{"compound": "chalcopyrite SnCdAs₂", "method": "r²SCAN+rVV10", "density ρ [g/cm³]": 5.65, "energy above the convex hull of competing phases [meV/atom]": -52, "cohesive energy E_c [eV per atom]": 2.91, "D(E_F) [per eV per atom]": 0.00, "lab value": "density = 5.72 g/cm³ (chalcopyrite)"}
{"compound": "Cu₄KSe₃", "space_group": "#123", "method": "PBEsol", "bulk modulus B [GPa]": 47}
{"compound": "TaKS₅", "space_group": "#14", "method": "r²SCANh", "high-frequency relative permittivity": 5.12, "minimum optical phonon frequency at q = 0 [cm⁻¹]": 19, "frequency of the highest optical mode at the Γ point (LO–TO splitting included) [cm⁻¹]": 534}
{"compound": "GaMg₂AgTe₄(0 1 0) surface", "space_group": "#31", "method": "r²SCAN+rVV10", "surface formation energy [J/m^2]": 0.4}
{"compound": "Mg2ZnP2", "space_group": "P3m1", "system": "temperature: 300", "method": "Boltzmann equation in PET-MAD, on a structure that the potential relaxed and DFT didn't", "mean lattice thermal conductivity κ_L at 300 K (BTE, machine learning potential) [W/m-K]": 2.18, "lattice thermal conductivity along the most conductive direction at 300 K from the Boltzmann transport equation with a machine-learned potential [W/m-K]": 2.48, "smallest principal value of the MLIP-based BTE lattice thermal conductivity tensor at 300 K [W/m-K]": 1.60, "lattice thermal conductivity anisotropy ratio κ_max/κ_min at 300 K (BTE, machine-learned potential)": 1.54, "MLIP-BTE average κ_lat at 300 K with no isotope scattering [W/m-K]": 2.22, "average phonon linewidth as a percentage of frequency at 300 K from a BTE calculation with a machine learning potential (MLP) [%]": 3.99}
{"compound": "WTa₄", "space_group": "#87", "method": "PBEsol", "formation energy per atom [eV per atom]": 0.0}
{"compound": "Na5Fe3Sb2O10", "space_group": "P1", "method": "r²SCAN+U", "density ρ [g/cm³]": 4.84, "energy above the convex hull of competing phases [meV/atom]": 65}
{"compound": "MoGdO₅", "space_group": "#14", "method": "r2SCAN", "remark": "the magnetic order is undecided", "largest atomic magnetic moment [μ_B]": 6.85, "magnetisation μ_0M [T]": 0.00, "energy by which FM order is favored over the best competing order [meV per magnetic atom]": -1}
{"compound": "ternary skutterudite Ge3Ir2Se3", "space_group": "R-3", "method": "r²SCAN+rVV10", "minimum optical phonon frequency at q = 0 [cm⁻¹]": 74, "frequency of the highest optical mode at the Γ point (LO–TO splitting included) [cm⁻¹]": 321, "average frequency of the IR-active modes [cm⁻¹]": 171}
{"compound": "Sc5Al3", "space_group": "C2/m", "system": "(111) surface", "method": "r2SCAN", "surface formation energy [J/m^2]": 1.4}
{"compound": "rhombohedral Ni₃S₂", "method": "r2SCAN", "electrical resistivity of a square nanowire 8 nm wide at 300 K (r2SCAN) [μΩ·cm]": 35.0}
{"compound": "NaInS2", "space_group": "R-3m", "method": "r2SCAN", "volume [A^3/atom]": 21, "lab value": "volume = 20.76 Å³/atom (diffraction)"}
{"compound": "Ga₄SrSe₇", "space_group": "#7", "system": "temperature: 300", "method": "r²SCAN+rVV10", "lattice contribution to the c-axis thermal conductivity at 300 K from Boltzmann transport theory at the r2SCAN level [W/m-K]": 0.57}
{"compound": "ScInO3", "space_group": "R-3", "method": "DD-RSH-CAM with spin-orbit coupling", "calculated excess of the smallest direct bandgap over the fundamental bandgap at the DD-RSH-CAM level [eV]": 0.21}
{"compound": "Hf5Sn2", "space_group": "Cmcm", "method": "r²SCAN, from the optical spectrum", "intraband plasma frequency [eV]": 2.96}
{"compound": "Sn₃GeO₈", "space_group": "#154", "method": "HSE06", "calculated smallest direct gap [eV]": 3.76}
{"compound": "RaTe3O8", "space_group": "P42/m", "method": "r²SCAN+rVV10", "largest longitudinal-mode acousto-optic figure of merit [10⁻¹⁵ s³/kg]": 10.60, "maximum Brillouin figure of merit n⁷p²/(ρv) [10⁻⁹ m² s/kg]": 100.2, "pressure coefficient of the mean refractive index [10⁻³ per GPa]": 1.85, "max. stress optical coefficient (SOC) [per TPa]": 9.58}
{"compound": "Li2Pd2Ge", "space_group": "R-3m", "method": "r2SCAN", "ω_p,min over all directions [eV]": 5.18, "largest principal plasma frequency [eV]": 6.96, "ρ_0λ along the worst transport axis [10⁻¹⁶ Ω m²]": 14.3, "root-mean-square Fermi speed ⟨v_F²⟩^(1/2) [10⁵ m/s]": 8.72, "plasma frequency along the a axis [eV]": 6.96, "plasma frequency along the b axis [eV]": 6.96}
{"compound": "Al₂Fe₃B₂(1 1 1) surface", "space_group": "#65", "method": "r2SCAN", "surface formation energy [J/m^2]": 1.9}
{"compound": "LiAlSi2O6", "space_group": "C2/c", "method": "r2SCAN", "maximum directional lattice thermal conductivity at 300 K from the Boltzmann transport equation with r2SCAN [W/m-K]": 6.48}
{"compound": "Tl₄AuDy₅(1 1 0) surface", "space_group": "#123", "method": "PBEsol", "WF [eV]": 3.6}
{"compound": "Cd₈Te₇Se", "space_group": "#216", "method": "r²SCAN+rVV10", "formation energy per atom [eV per atom]": -0.5}
{"compound": "Pt₅Co₄", "space_group": "#139", "method": "r2SCAN", "formation energy per atom [eV per atom]": -0.1}
{"compound": "GeAs₂S₆", "space_group": "#146", "method": "r²SCAN+rVV10", "smallest principal value of the conduction-band effective mass tensor [mₑ]": 0.29, "maximum directional electron effective mass [mₑ]": 0.33, "energy separation to the next conduction band at the CBM [eV]": 1.67, "smallest vertical gap to the next band up among states near the conduction band edge [eV]": 1.56, "energy separation between the CBM and the opposite-spin conduction band edge [eV]": 0.00, "smallest principal effective mass of holes [mₑ]": 1.63}
{"compound": "GaZr₃C", "space_group": "#63", "method": "r2SCAN", "total magnetic moment per atom [μ_B/atom]": 0.0}
{"compound": "Sc4AsSe3", "space_group": "Pm-3m", "method": "r2SCAN", "density ρ [g/cm³]": 5.02, "energy above the convex hull of competing phases [meV/atom]": 20, "cohesive energy E_c [eV per atom]": 5.10, "D(E_F) [per eV per atom]": 0.51}
{"compound": "TiZrPb₂O₆", "space_group": "#99", "method": "Meep, on r²SCAN with the gap of HSE06", "flat-lens zone efficiency at λ = 532 nm [%]": 56.9}
{"compound": "Y₄SbSe₃", "space_group": "#139", "method": "r2SCAN", "formation energy per atom [eV per atom]": -1.8}
{"compound": "CsLuCdTe3", "space_group": "Cmcm", "method": "r²SCAN+rVV10", "density ρ [g/cm³]": 6.16, "energy above the convex hull of competing phases [meV/atom]": -13, "cohesive energy E_c [eV per atom]": 3.61, "lab value": "density = 6.106 g/cm³ (orthorhombic, X-ray density)"}
{"compound": "ZnSr₂Ge₂O₇ melilite(1 1 0) surface", "method": "r²SCAN+rVV10", "surface formation energy [J/m^2]": 1.2}
{"compound": "AgGaTe2", "space_group": "I-42d", "method": "Boltzmann equation in r²SCAN+rVV10", "Wigner coherence term as a fraction of the total lattice thermal conductivity at 300 K (r2SCAN, Boltzmann transport) [%]": 5.75, "κ_lat anisotropy (most conductive over least conductive direction) at T = 300 K in r2SCAN with a dispersion correction": 1.04, "minimum over directions of the lattice thermal conductivity (LTC) at 300 K using r²SCAN with a dispersion correction [W/m-K]": 1.53, "mean phonon Γ/ω (r2SCAN+vdW, 300 K) [%]": 3.3, "κ_l,avg (300 K, phonon BTE, r2SCAN) [W/m-K]": 1.57, "lab value": "thermal conductivity = 1 W/(m K) (chalcopyrite, 300 K)"}
{"compound": "Ag₈Ba₃", "space_group": "#12", "method": "r2SCAN", "formation energy per atom [eV per atom]": -0.2}